When orthorhombic ordered BaZr0.5Ti0.5O3 [Pmm2] (12 GPa) is calculated with MACE-MPA-0 (machine-learned potential), the volume is 13 Å^3/atom. When kesterite SnZnCu2S4 (under biaxial strain of -0.8% in the (001) plane) is calculated with MACE-MPA-0 (machine-learned potential), the volume is 20 Å^3/atom. In the lab, unstrained SnZnCu2S4 (I-4) shows a volume of 20.02 Å³/atom (293 K, diffraction). We ran PBE+D3(BJ) on trigonal MoNbSe3Te [P3m1] and found that its volume is 21 Å^3/atom. When orthorhombic ordered In0.75Al0.25P0.5As0.5 [Pmm2] (under biaxial strain of +3% in the (001) plane) is calculated with PBE+D3(BJ), the volume is 26 Å^3/atom. When orthorhombic Ta3VP4 [Pmm2] is calculated with PET-OMat-S (machine-learned potential), the volume is 15 Å^3/atom. We ran DFT (PBEsol) on La2Ni2GaAs [Imm2] (+1% biaxial strain in the (001) plane) and found that its volume is 21 Å^3/atom. When trigonal Ga3PAs2 [P3m1] is calculated with DFT (PBE), the volume is 23 Å^3/atom. We ran DFT (PBEsol) on monoclinic Al2Ga2La3Cl [Cm] (uniaxial strain ∥ [010]: -0.8%) and found that its volume is 23 Å^3/atom.